Simulation summary

Q: What does hybrid DFT (HSE06) give for NaO2Cl (C2/c) (+1% uniaxial strain along [001], other dimensions held)?
A: The calculated electronic band gap is 4.29 eV.

Q: What does HSE12s give for tetragonal ordered Hf1.5Zr0.5CN (P4mm)?
A: The calculated electronic band gap is 0.00 eV.

Q: What does PBEsol+SOC give for trigonal TiWSi3C5 (P3m1) (-0.8% uniaxial strain parallel to [11-20])?
A: The calculated electronic band gap is 0.00 eV.

Q: What does WC give for CuNiH3 (Pm-3m)?
A: The calculated electronic band gap is 0.00 eV.

Q: What does hybrid DFT (HSE06) give for orthorhombic CoLaSr (Cmcm)?
A: The calculated electronic band gap is 0.00 eV.

Task: estimate the hybrid DFT (HSE06) result for hexagonal GaAgSc (P-6m2) (+0.75% uniaxial strain parallel to [1-100]).
Answer: calculated electronic band gap 0.00 eV

Q: What does HSE06+D3 give for monoclinic InScS3 (P2_1/m) (+0.75% uniaxial strain parallel to [010])?
A: The calculated electronic band gap is 2.82 eV.

Q: What does DFT (LDA) give for tetragonal RhIrTi2Sb2 (P-4m2)?
A: The calculated electronic band gap is 0.78 eV.

Q: What does hybrid DFT (HSE06) give for orthorhombic ordered Mg0.25Zn0.75Te0.25S0.5Se0.25 (Amm2)?
A: The calculated electronic band gap is 1.63 eV.

Task: estimate the DFT (PBEsol) result for WRu (Cmmm) (on the lattice of TaRu).
Answer: calculated electronic band gap 0.00 eV
Experiment gives unstrained WRu (phase not stated) a band gap of 0 eV (a metal, no gap).

Task: estimate the hybrid DFT (HSE06) result for monoclinic indium germanate.
Answer: calculated electronic band gap 3.89 eV
In experiments on In2Ge2O7 (C2/m), the band gap is 4.43 eV.

Q: What does DFT (LDA) give for rhombohedral ordered Mg0.2Cd0.4Hg0.4S (R3m)?
A: The calculated electronic band gap is 0.30 eV.

Q: What does SOGGA11 give for monoclinic NbTaSn2O7 (Cm)?
A: The calculated electronic band gap is 1.52 eV.

Task: estimate the DFT (r2SCAN) result for TaNb3Mo4 (Pmm2).
Answer: calculated electronic band gap 0.00 eV

Task: estimate the HISS result for antiperovskite Sc3InN (Pm-3m) (-3% uniaxial strain along [111]).
Answer: calculated electronic band gap 0.00 eV

Task: estimate the r2SCAN+rVV10 result for trigonal Al3In3As2Sb4 (P3m1).
Answer: calculated electronic band gap 0.00 eV

Q: What does DFT (r2SCAN) give for cubic In2Au (Fm-3m) (-0.75% uniaxial strain parallel to [110])?
A: The calculated electronic band gap is 0.00 eV.
Measurements on unstrained In2Au (Fm-3m) find a band gap of 0 eV (a metal, no gap).

Q: What does PBE0 give for CaInGeH (P3m1)?
A: The calculated electronic band gap is 1.52 eV.

Task: estimate the DFT (PBEsol) result for monoclinic ordered Mg0.5Cd0.25Zn0.25Se0.75S0.25 (Cm).
Answer: calculated electronic band gap 1.72 eV

Q: What does hybrid DFT (HSE06) give for Ba4Zn2BiAsSb2 (Pm)?
A: The calculated electronic band gap is 0.70 eV.

Task: estimate the hybrid DFT (HSE06) result for rhombohedral Au6Nb2Ta (R-3m) (under 8 GPa pressure).
Answer: calculated electronic band gap 0.00 eV

Q: What does hybrid DFT (HSE06) give for Ca2ZrFeO6 (Fm-3m) (on the lattice of Ba2ZrFeO6)?
A: The calculated electronic band gap is 0.00 eV.

Task: estimate the r2SCANh result for tetragonal ZnMg2O3 (P4_2/mmc).
Answer: calculated electronic band gap 3.35 eV

Task: estimate the r2SCAN+rVV10 result for monoclinic InOsOCl4 (C2/m).
Answer: calculated electronic band gap 0.00 eV

Q: What does DFT (LDA) give for trigonal Hg4Zn2Se5Te (P3m1) (+1% biaxial strain parallel to (10-10))?
A: The calculated electronic band gap is 0.00 eV.

Q: What does HISS give for IrCo7 (Fm-3m)?
A: The calculated electronic band gap is 0.00 eV.

Q: What does DD-RSH-CAM give for CsRbSeF6 (P3m1)?
A: The calculated electronic band gap is 8.30 eV.

Q: What does DFT (PBEsol) give for tetragonal aluminum antimonide (P4_2/mnm)?
A: The calculated electronic band gap is 0.72 eV.
Experimentally, AlSb (phase not stated) has a band gap of 1.6 eV (indirect, conduction minimum at X).

Task: estimate the PBEsol+DMFT result for TiNiGe (Pnma) (-0.75% biaxial strain in the (001) plane).
Answer: calculated electronic band gap 0.00 eV

Q: What does WC give for tetragonal AlMnSi (I4mm)?
A: The calculated electronic band gap is 0.46 eV.

Task: estimate the hybrid DFT (HSE06) result for CaLuNi2As2 (P-3m1).
Answer: calculated electronic band gap 0.00 eV

Task: estimate the GW (G0W0@PBEsol) result for trigonal ordered Si0.5Ge0.5 (P3m1) (under 1.5 GPa pressure).
Answer: calculated electronic band gap 0.92 eV
Experimentally, Si0.5Ge0.5 (alloy, amorphous) has an optical gap of 1.43 eV (film, hydrogenated a-Si,Ge:H, about 50 at.% Ge, magnetron sputtered, Tauc plot).